Simulation summary

Task: estimate the r2SCAN meta-GGA result for norsethite BaMg(CO3)2 (space group R-3c) (remark: without LO-TO splitting).
Answer: maximum zone-center phonon frequency (no LO-TO splitting) 1472 cm⁻¹

Task: estimate the r2SCAN meta-GGA result for the calcium magnesium selenide CaMgSe2 (space group P4/mmm) (remark: without LO-TO splitting).
Answer: maximum zone-center phonon frequency (no LO-TO splitting) 239 cm⁻¹

Q: What does r²SCAN+rVV10 give for K2Pb3(CO3)3F2 (space group P63/mmc) (remark: without LO-TO splitting)?
A: The maximum zone-center phonon frequency (no LO-TO splitting) is 1436 cm⁻¹.

Q: What does r2SCAN meta-GGA give for NaEr(PO4)F (space group C2/m) (remark: without LO-TO splitting)?
A: The maximum zone-center phonon frequency (no LO-TO splitting) is 1089 cm⁻¹.

Task: estimate the r²SCAN+U result for SrCo(AsO4)(OH) (space group P212121) (remark: without LO-TO splitting).
Answer: maximum zone-center phonon frequency (no LO-TO splitting) 3519 cm⁻¹

Q: What does r²SCAN+U give for Sc3MoO7 (space group C2221) (remark: has imaginary modes; without LO-TO splitting)?
A: The maximum zone-center phonon frequency (no LO-TO splitting) is 884 cm⁻¹.

Q: What does r2SCAN meta-GGA give for K2Ca(CO3)2 (space group R-3m) (remark: without LO-TO splitting)?
A: The maximum zone-center phonon frequency (no LO-TO splitting) is 1432 cm⁻¹.
In the lab, K2Ca(CO3)2 (R-3m) shows a highest zone-centre phonon of 1401 cm⁻¹ (Raman spectroscopy).

Q: What does r²SCAN+rVV10 give for the silver manganese indium telluride AgMnInTe3 (space group Cm) (remark: without LO-TO splitting)?
A: The maximum zone-center phonon frequency (no LO-TO splitting) is 201 cm⁻¹.